DFT results

Boltzmann equation in PET-MAD, on a structure that the potential relaxed and DFT didn't gives sodium indate (NaInO2) (R-3m) (temperature: 300) a mean lattice thermal conductivity at 300 K by the Boltzmann equation in a learned potential of 10.91 W/(m K), a lattice thermal conductivity in its best direction at 300 K by the Boltzmann equation in a learned potential of 13.61 W/(m K), a lattice thermal conductivity in its worst direction at 300 K by the Boltzmann equation in a learned potential of 5.52 W/(m K), a ratio of the best direction's lattice thermal conductivity to the worst's at 300 K by the Boltzmann equation in a learned potential of 2.47, a mean lattice thermal conductivity with one isotope of each element at 300 K by the Boltzmann equation in a learned potential of 10.93 W/(m K) and a mean width of the phonons, as a share of their frequency, at 300 K by the Boltzmann equation in a learned potential of 2.45 %.

DFT (r2SCAN) gives Li2Ge2S5 (Pmm2) an electronic permittivity by r2SCAN of 4.74.

Boltzmann equation in the hybrid HSE06 gives WO3 (P6) (temperature: 300) a mean lattice thermal conductivity at 300 K by the Boltzmann equation in HSE06 of 5.92 W/(m K), a lattice thermal conductivity in HSE06 at 300 K in the worst direction of 3.75 W/(m K), a ratio of the lattice thermal conductivity in HSE06 at 300 K in the best direction to that in the worst of 2.7, a mean width of the phonons, as a share of their frequency, in HSE06 at 300 K of 1.8 % and a share of the lattice thermal conductivity that is tunnelling between modes at 300 K by the Boltzmann equation in HSE06 of 9.09 %.

DFT (r2SCAN) predicts that the Fe-Co-Ga compound FeCo5Ga4 (P4/mmm) has a ratio of the second-greatest to the greatest of the three principal plasma energies of 1, a share of sunlight that a flat surface absorbs of 46 %, a transmittance of daylight through a film 10 nm thick of 22 %, a plasmonic quality −ε1/ε2 at 555 nm of 0.00, a reflectance at 555 nm of 52 % and a contrast of the reflectance between polarisations at 555 nm of 0 points.

r2SCAN+rVV10 gives the potassium vanadium chloride KVCl6 (C2/c) a shear modulus of 10 GPa and a Young's modulus of 25 GPa.

r2SCAN+rVV10 gives Tl5IBr8 (I-4) a shear modulus of 5 GPa and a Young's modulus of 14 GPa.

G₀W₀@r2SCAN (with r2SCAN's spin-orbit coupling added) predicts that AgRhS2 (P3m1) has a calculated excess of the least direct gap over the band gap by G0W0 with spin-orbit coupling of 0.23 eV.

PBEsol, with independent particles gives the Y-Zn-Sn compound YZnSn (P63/mmc) (gap: HSE06, wavelength: 365, period: 100, width: 30, height: 150) a film's refractive index n at 365 nm of 2.94 and a film's extinction coefficient k at 365 nm of 2.97.

Measurements on ZrSi2 (Cmcm) find a resistivity of 35 μΩ cm (295 K). DFT (PBEsol) gives zirconium disilicide (ZrSi2) (P42/nmc) a resistivity at 300 K of 22.8 μΩ cm.

r2SCANh gives TiTaO3N (P21/c) a calculated band gap of 3.27 eV.

r2SCAN+rVV10 gives wurtzite-derived Zn2PN3 an energy of formation of -0.60 eV per atom.

hybrid DFT (HSE06) gives Cu2HgSiSe3S (Cm) a calculated band gap of 1.08 eV.

Meep, on r2SCAN gives RuSi3 (P63/mmc) a contrast of the mask's dense lines of 89.6 % and a mask's difference in best focus between two pitches of 10.9 nm.

DFT (r2SCAN) predicts that a (31-2)-oriented surface of zirconium aluminum silicide Zr2Al5Si (C2/m) has a surface energy of 1.55 J/m².

r2SCANh predicts that the lithium silver gold sulfide Li2AgAuS2 (C2/m) has an electronic permittivity of 5.41, a lowest optical vibration at Γ of 26 cm⁻¹ and a highest vibration at Γ, with the longitudinal shift of 461 cm⁻¹.

DFT (r2SCAN) gives KBaBiHgO6 (F-43m) a net moment of 0.00 μB per atom.